Calculated properties

compound & space group & theory & result & experiment \\
\hline
Cr2VF6 & #14 & r²SCAN & density 3.94 g/cm³; energy above competing phases 62 meV/atom; cohesive energy 4.67 eV/atom & - \\
Zn2MnO4 & #74 & GGA-PBE & magnetic moment 0.0 μB/atom & - \\
Co2GaAl4 & #12 & r²SCAN & formation energy -0.3 eV/atom & - \\
K2Li3FeO4 & #14 & r²SCAN & density 2.94 g/cm³; energy above competing phases -10 meV/atom; cohesive energy 4.09 eV/atom & - \\
SrMn3O6 & #146 & r²SCAN & largest atomic moment 3.84 μB; magnetisation 0.53 T; lead of parallel spins over the best other order -34 meV per magnetic atom & - \\
LiBa2Ag3S4 & #8 & r2SCAN+rVV10 & theoretical least direct gap 1.81 eV & - \\
MnNi9Ga2 & #123 & r²SCAN & magnetic moment 0.6 μB/atom & - \\
CaMnF6 & #148 & r2SCAN+U & theoretical least direct gap 3.89 eV & - \\
cadmium diphosphide (CdP2) & #33 & r2SCAN+rVV10 & density 4.18 g/cm³; energy above competing phases -28 meV/atom; cohesive energy 2.98 eV/atom & density = 4.19 g/cm³ (α, single crystal, directly measured density) \\
BaIr2GeSi & #129 & r²SCAN & formation energy -0.8 eV/atom & - \\
LiAlSiS4 & #7 & r2SCAN+rVV10 & density 2.17 g/cm³; energy above competing phases 15 meV/atom; cohesive energy 4.36 eV/atom & - \\
Lu4PtGa12 & #229 & r²SCAN & formation energy -0.6 eV/atom & - \\
CeBC3 & #65 & GGA-PBE & magnetic moment 0.0 μB/atom & - \\
pyrolusite (manganese(IV) oxide) & - & r2SCAN+U & shear modulus 118.7 GPa; Young's modulus 308 GPa & - \\
zinc dihydroxide (Zn(OH)2) & #4 & r2SCAN+rVV10 & volume 8 Å³/atom & Zn(OH)2 (P212121): volume = 10.69 Å³/atom (diffraction) \\
Mn2F5 & #15 & r2SCAN+U+rVV10 & volume 13 Å³/atom & - \\